First-principles data

## CaAl2As2 [R-3m, rhombohedral], start: HSE06
G₀W₀@HSE06 results
lowest direct QP gap from one-shot GW starting from HSE06: 2.05 eV
minimum direct gap minus fundamental gap (G0W0 on HSE06): 0.82 eV

## rutile PtO2, start: HSE06
G₀W₀@HSE06 results
lowest direct QP gap from one-shot GW starting from HSE06: 0.96 eV
minimum direct gap minus fundamental gap (G0W0 on HSE06): 0.00 eV

## Föppl-structure Li2O2, start: HSE06
G₀W₀@HSE06 results
lowest direct QP gap from one-shot GW starting from HSE06: 6.79 eV
minimum direct gap minus fundamental gap (G0W0 on HSE06): 0.00 eV
experimental value: optical gap 3.0 eV (powder, 295 K, UV/Vis diffuse reflectance)

## Ac2Ge3O9 [I23, cubic], start: HSE06
G₀W₀@HSE06 results
lowest direct QP gap from one-shot GW starting from HSE06: 4.25 eV
minimum direct gap minus fundamental gap (G0W0 on HSE06): 0.02 eV